Simulation summary

compound	space group	system	functional	result	lab value
W2Mo2S3Se5	P3m1, #156	(0001) in-plane biaxial strain of -3%, no out-of-plane cell relaxation	DFT-LDA	electron band mass 0.44 m0	-
wurtzite lithium chloride	-	-2.4% biaxial strain parallel to (0001)	GGA-PBEsol	cell parameter a 3.789 Å; c-axis length 6.323 Å; density 1.791 g cm⁻³; average nearest-neighbor distance 2.332 Å; shortest Li–neighbor distance in the first coordination shell 2.332 Å; d_max from Li to its first coordination shell 2.352 Å	LiCl (P63mc): a = 3.852, c = 6.118 Å (film, 223 K, powder X-ray diffraction); unstrained LiCl (rock-salt, Fm-3m): density 2.068 g/cm³ (298 K)
InGa5P3As3	Pm, #6	ε_[100] = -1.5%, uniaxial	GGA-PBEsol	electron band mass 0.06 m0	-
intermetallic PtCu2	P-3m1, #164	-	PET-OMat-S (machine-learned potential)	average volume per atom 13.3 Å³/atom	-